Formula  Symmetry  System  Functional  Remark  Result  lab value
HfGe3O8  I4/mmm  -  LDA  doubtful: it includes the strain energy of another functional's geometry  formation energy -1.97 eV atom⁻¹  -
CuCs2AsF6  P4/mmm, no. 123  -  SevenNet-0 (machine-learned potential)  -  bulk elastic modulus 33 GPa  -
Rh (rhodium metal)  -  -  PW91  -  D(E) averaged from about 0.2 eV below to about 0.2 eV above EF 1.366 states/eV per atom; average Fermi velocity 5.872 10⁵ m/s  -
ZnMg2CdO4  Pm, no. 6  -  PBEsol  -  shortest O–neighbor distance in the first coordination shell 1.929 Å; longest O–X distance (X = first-shell neighbor) 2.213 Å  -
MnCrTe2  P-3m1, no. 164  in the CrFeTe2 lattice  PBEsol  doubtful  D(E) averaged from about 0.2 eV below to about 0.2 eV above EF 1.263 states/eV per atom  -
WTeO6  P4cc, no. 103  pressurized to 2.5 GPa  PBEsol  -  calculated minimum vertical band gap 0.349 eV  -
AlScLa2O6  P4/mmm, no. 123  pressurized to 4 GPa  r²SCAN  -  volumetric strain -2.021 %  -
CdZnTe2  P-4m2  -  PBEsol  -  length of lattice vector a 4.417 Å; lattice parameter c 6.297 Å; ρ_calc 5.853 g/cm^3; mean nearest-neighbour distance 2.678 Å; shortest Cd–X distance (X any atom) 2.785 Å  -
AlScBi2O6  P4/mmm, no. 123  -  revTPSS  doubtful  reciprocal of the direction-averaged inverse hole effective mass 1.387 m₀  -
HfCl4 (hafnium tetrachloride)  P2/c, no. 13  -1% [001] uniaxial strain  PBE+D3(BJ)  -  volume per atom 27.1 Å^3/atom  unstrained HfCl4 (P2/c): volume = 27.35 Å³/atom (diffraction)
Sn3Co2RhSc3  P-62m, no. 189  -  PBE  -  formation energy -0.58 eV atom⁻¹  -
MnCaB4C4  P4/m, no. 83  -  MACE-MPA-0 (machine-learned potential)  -  lowest optical phonon frequency at Γ (imaginary shown as negative) -76.54 cm-1  -
Sn2Cu3Ag3  Pm, no. 6  -  PBEsol  -  D(E) averaged from about 0.2 eV below to about 0.2 eV above EF 0.281 states/eV per atom  -
YIn5N6  C2/m  on the lattice of YSc5N6  PBE  doubtful  reciprocal of the direction-averaged inverse hole effective mass 0.524 m₀  -
Ca2Mg4AsBi3  Cm  -  MACE-MPA-0 (machine-learned potential)  -  volume per atom 28.9 Å^3/atom  -
NiRu5Ta2Ti2  P4mm, no. 99  -  PET-OMat-S (machine-learned potential)  -  arithmetic mean of the Voigt and Reuss shear moduli 92.27 GPa; Young's modulus (Voigt–Reuss–Hill average) 242.5 GPa; elastic stiffness coefficient c11 321.2 GPa; elastic stiffness coefficient c12 170.7 GPa; elastic stiffness coefficient c13 147.8 GPa; elastic stiffness coefficient c33 381.8 GPa  -
ordered Mg0.2Zn0.8O  R3m, no. 160  -  MACE-MPA-0 (machine-learned potential)  -  arithmetic mean of the Voigt and Reuss shear moduli 43.23 GPa; Young's modulus (Voigt–Reuss–Hill average) 116.5 GPa; elastic stiffness coefficient c11 202.6 GPa; elastic stiffness coefficient c12 97.62 GPa; elastic stiffness coefficient c13 81.88 GPa; elastic stiffness coefficient c33 214.8 GPa  -
rock-salt lead(II) selenide  -  +3% [110] uniaxial strain  GFN1-xTB (tight binding)  -  volume per atom 26.2 Å^3/atom  unstrained PbSe (Fm-3m): volume = 28.45 Å³/atom (120 K, diffraction)
ordered Ge0.25Si0.75O2  P3, no. 143  biaxially strained by -2.4% in the (0001) plane  PBEsol  -  length of lattice vector a 4.961 Å; lattice parameter c 8.807 Å; ρ_calc 2.520 g/cm^3; mean nearest-neighbour distance 1.625 Å; shortest Ge–neighbor distance in the first coordination shell 1.719 Å; longest Ge–X distance (X = first-shell neighbor) 1.737 Å  -
Bi2Se3 (bismuth(III) selenide)  Pnma, no. 62  pressurized to 1.5 GPa  LDA  -  length of lattice vector a 11.35 Å; cell parameter along the b axis 4.044 Å; lattice parameter c 11.16 Å; ρ_calc 8.491 g/cm^3; mean nearest-neighbour distance 2.786 Å; shortest Bi–neighbor distance in the first coordination shell 2.743 Å  Bi2Se3 (Pnma): a = 11.83, b = 4.09, c = 11.62 Å (diffraction, on the paper's own axes); Bi2Se3 (R-3m) at ambient pressure: density = 7.27 g/cm³ (solid at its melting point)
ordered Si0.5Ge0.25Sn0.25  R3m, no. 160  +2.4% [1-100] uniaxial strain  GFN1-xTB (tight binding)  -  lowest optical phonon frequency at Γ (imaginary shown as negative) 41.47 cm-1  -
PbGeCTe  P3m1, no. 156  -  rev-vdW-DF2  -  volume per atom 21.7 Å^3/atom  -
HgZn  P-6m2  -  PBEsol  -  ρ_calc 11.61 g/cm^3; mean nearest-neighbour distance 2.806 Å; length of lattice vector a 3.241 Å; lattice parameter c 4.182 Å; avg. NN distance at the Hg site (12 neighbors) 3.024 Å  -
ReMoS2Se2  P3m1, no. 156  -  rev-vdW-DF2  -  D(E) averaged from about 0.2 eV below to about 0.2 eV above EF 0.522 states/eV per atom  -
Ga7N6As  R3m  -  GFN1-xTB (tight binding)  without LO-TO splitting  highest phonon wavenumber at q = 0 (without LO–TO splitting) 480 cm-1  -
LaOBiS2  -  freestanding sheet  HSE06@PBE  -  calculated band gap 1.31 eV  -
Co4HfZrSi4  C2/m  -1.6% biaxial strain in the (001) plane  PBEsol  -  longest Hf–X distance (X = first-shell neighbor) 3.054 Å; strain along the (001) plane normal 1.310 %  -
WS2 (tungsten disulphide)  -  freestanding sheet, in-plane uniaxial ε = +0.5%, ⊥ shortest lattice translation  Stillinger-Weber (force field)  -  strain-induced change in total energy 0.272 meV/atom; uniaxial stress (tension positive) 0.616 N/m  -
AlIn2As2Sb  I-4m2, no. 119  -  PBE  -  volume per atom 29.5 Å^3/atom  -
GaInS3  R32, no. 155  biaxially strained by +1.6% in the (0001) plane, cell otherwise fixed  SevenNet-l3i5 (machine-learned potential)  -  strain-induced change in total energy 6.281 meV/atom; direction-averaged in-plane stress σip (positive for tension) 2.885 GPa  -
Ge (germanium)  -  -  GFN1-xTB (tight binding)  -  arithmetic mean of the Voigt and Reuss shear moduli 32.38 GPa; Young's modulus (Voigt–Reuss–Hill average) 84.04 GPa; elastic stiffness coefficient c11 103.3 GPa; elastic stiffness coefficient c12 52.18 GPa; elastic stiffness coefficient c44 37.92 GPa; ν_VRH 0.298  shear modulus = 54.5 GPa (isotropic aggregate from single-crystal data), Young's modulus = 138 GPa, C11 = 128.9 GPa (cubic, single crystal), C12 = 48.3 GPa (single crystal, 298 K, adiabatic), C44 = 68.3 GPa (diamond, 298 K, ultrasound), Poisson's ratio = 0.28
Ag7CuO4  R-3m, no. 166  biaxially strained by -1% in the (10-10) plane  CHGNet 0.3.0 (machine-learned potential)  -  strain-induced change in total energy 0.158 meV/atom; direction-averaged in-plane stress σip (positive for tension) -0.179 GPa  -